Hf4S6SeTe (space group P3m1)
functional: DFT-LDA
density of states within about 0.4 eV of the Fermi level: 0.199 states/eV per atom

Pd₈Cr (space group I4/mmm, #139), ↑↓↑↓ spin stacking of (101) planes
functional: DFT (PBEsol)
density of states within about 0.4 eV of the Fermi level: 1.338 states/eV per atom
largest spin moment on one atom: 2.619 μB

SnZnTi₆ (space group P4/mmm, #123), ε_[001] = -2%, uniaxial
functional: vdW-DF3-opt1
density of states within about 0.4 eV of the Fermi level: 1.347 states/eV per atom

V9O17 (space group P-1), +1.5% biaxial strain in the (001) plane
functional: r2SCAN meta-GGA
remark: doubtful: the cells may differ in a second way, such as a distortion that only some of them made, so their differences needn't come from the stated change
density of states within about 0.4 eV of the Fermi level: 0.403 states/eV per atom
largest spin moment on one atom: 1.265 μB
energy relative to the unstrained cell: 5.560 meV/atom

Ga₂Rh₄CrAl (space group P4/mmm, #123)
functional: DFT (PBEsol)
density of states within about 0.4 eV of the Fermi level: 0.554 states/eV per atom
shear modulus (Hill average): 86.38 GPa
Young's modulus (Hill average): 228.7 GPa
highest zone-centre vibration of the computed cell: 326.1 cm⁻¹
largest spin moment on one atom: 2.724 μB
Poisson's ratio (Hill average): 0.324

GaCr₃C₂ (space group P6₃/mmc, #194), +1% uniaxial deformation along [11-20], cell otherwise fixed
functional: HSE06 hybrid DFT
density of states within about 0.4 eV of the Fermi level: 0.275 states/eV per atom
spin polarisation near the Fermi level: 22.96 %
largest spin moment on one atom: 2.194 μB

Ag₃AuZn (space group Cm, #8), Cm configuration, 56% heteroatomic pairs
functional: r2SCAN meta-GGA
density of states within about 0.4 eV of the Fermi level: 0.260 states/eV per atom
energy relative to the Cm order with 100% unlike pairs: 11.53 meV/atom

Mn₂TaHf (space group I4₁/amd, #141)
functional: MGGAC
density of states within about 0.4 eV of the Fermi level: 0.717 states/eV per atom
spin polarisation near the Fermi level: -49.42 %
largest spin moment on one atom: 0.427 μB

Cu₂CaO₃ (space group Pmmn, #59)
functional: optB86b-vdW
density of states within about 0.4 eV of the Fermi level: 0.287 states/eV per atom

Au₉MnNb₂ (space group P4/mmm, #123)
functional: DFT (PBEsol)
remark: doubtful
density of states within about 0.4 eV of the Fermi level: 1.138 states/eV per atom

TaW3SSe7 (space group P3m1)
functional: r²SCAN+rVV10
density of states within about 0.4 eV of the Fermi level: 0.198 states/eV per atom

Ru2Pd8Ga (space group C2/m)
functional: vdW-DF
density of states within about 0.4 eV of the Fermi level: 1.099 states/eV per atom

In₂ScSiS₂ (space group C2/c, #15), P = 4 GPa
functional: BEEF-vdW
density of states within about 0.4 eV of the Fermi level: 0.255 states/eV per atom

CoZrGe (space group Pnma, #62), +1% biaxial strain parallel to (001)
functional: r²SCAN+SOC
density of states within about 0.4 eV of the Fermi level: 0.671 states/eV per atom

C₄N₅S₃ (space group P-1, #2), +2% uniaxial deformation along [010], cell otherwise fixed
functional: r²SCAN+D3(BJ)
density of states within about 0.4 eV of the Fermi level: 0.184 states/eV per atom

Pd₆Co₂FeMn (space group P2₁/m, #11)
functional: HSE06 hybrid DFT
density of states within about 0.4 eV of the Fermi level: 0.358 states/eV per atom
spin polarisation near the Fermi level: -36.97 %
largest spin moment on one atom: 4.347 μB

CuMnZr₂ (space group Immm, #71)
functional: optB88-vdW
density of states within about 0.4 eV of the Fermi level: 0.885 states/eV per atom

RuLi₂O₃ (space group Immm, #71)
functional: DFT (PBEsol)
density of states within about 0.4 eV of the Fermi level: 0.463 states/eV per atom
spin polarisation near the Fermi level: -7.36 %
largest spin moment on one atom: 0.482 μB

Al3Ga4N4P3 (space group Imm2)
functional: DFT (PBEsol)
density of states within about 0.4 eV of the Fermi level: 0.081 states/eV per atom

Mn2Ga5 (space group P4/mbm), +2.4% biaxial strain in the (110) plane
functional: DFT (PBEsol)
density of states within about 0.4 eV of the Fermi level: 0.471 states/eV per atom
spin polarisation near the Fermi level: -16.88 %
largest spin moment on one atom: 2.309 μB
mean in-plane stress, positive in tension: 5.627 GPa
measured: unstrained Mn2Ga5 (P4/mbm): ordered moment 1.777 μB (for Mn, neutron diffraction)

WMnSe₄ (space group P2/c, #13)
functional: r2SCAN meta-GGA
density of states within about 0.4 eV of the Fermi level: 0.481 states/eV per atom
spin polarisation near the Fermi level: 10.44 %
largest spin moment on one atom: 3.027 μB

FePt4PdP (space group P4/mmm)
functional: DFT (PBEsol)
density of states within about 0.4 eV of the Fermi level: 0.560 states/eV per atom
largest spin moment on one atom: 3.371 μB
magnetocrystalline anisotropy (positive for an easy axis): -0.407 meV/atom
magnetocrystalline anisotropy per volume (positive for an easy axis): -4.464 MJ/m³
orbital moment of the most magnetic element: 0.032 μB

Mn4FeRu3Ni4Ga4 (space group P-43m), +1.5% uniaxial strain along [111], other dimensions held
functional: DFT (PBEsol)
density of states within about 0.4 eV of the Fermi level: 0.698 states/eV per atom
spin polarisation near the Fermi level: 50.05 %
largest spin moment on one atom: 3.039 μB
energy relative to the unstrained cell: 3.102 meV/atom
uniaxial stress, positive in tension: 5.332 GPa

VHfS4 (space group I-4), spins ferromagnetic
functional: WC
remark: doubtful: the average over energy may be far from the value at the Fermi level itself, and can even change the other way
density of states within about 0.4 eV of the Fermi level: 0.490 states/eV per atom

W₄TaZrHf₂Si₄ (space group Amm2, #38)
functional: optB86b-vdW
density of states within about 0.4 eV of the Fermi level: 0.664 states/eV per atom

W₃TaS₄Se₄ (space group Imm2, #44), -0.8% biaxial strain parallel to (010)
functional: GFN1-xTB (tight binding)
density of states within about 0.4 eV of the Fermi level: 0.455 states/eV per atom

Al₇Cu₆Co (space group P2/m, #10), +1.5% (001) biaxial strain, out-of-plane dimension fixed
functional: HSE06 hybrid DFT
remark: doubtful: the k-mesh, or the interpolation on it, may be too coarse
density of states within about 0.4 eV of the Fermi level: 0.193 states/eV per atom

Ni₃Pt₄ (space group R3, #146), ferromagnetically ordered
functional: TM
density of states within about 0.4 eV of the Fermi level: 1.302 states/eV per atom
spin polarisation near the Fermi level: -46.47 %
largest spin moment on one atom: 0.849 μB

CdCu7O8 (space group P3m1), -0.5% biaxial strain in the (0001) plane
functional: DFT (PBEsol)
density of states within about 0.4 eV of the Fermi level: 1.020 states/eV per atom
energy relative to the unstrained cell: 0.257 meV/atom
mean in-plane stress, positive in tension: -0.695 GPa

VNb₂N₃ (space group Cm, #8), ε_[100] = -1.2%, uniaxial
functional: optB86b-vdW
density of states within about 0.4 eV of the Fermi level: 0.302 states/eV per atom

Zr3Ni4Si3Ge (space group Imm2), -1% biaxial strain in the (001) plane
functional: v2-sregTM
density of states within about 0.4 eV of the Fermi level: 0.404 states/eV per atom

MoPt₂SnTe₈ (space group P2/m, #10)
functional: vdW-DF3-opt2
density of states within about 0.4 eV of the Fermi level: 0.572 states/eV per atom